Computed values

formula, symmetry, theory, volume [Å³ per atom], measured
Mo7SF48, Im-3m, HSE06+D3, 18.1, -
cubic GePd7, Fm-3m, DFT (r2SCAN), 14.8, -
rhombohedral S2Ti, R-3m, HSE06+D3, 19.7, S2Ti (C2/m): volume = 39.12 Å³/atom (diffraction)
monoclinic BaCrO8P2, C2/m, r2SCAN+U, 13.2, -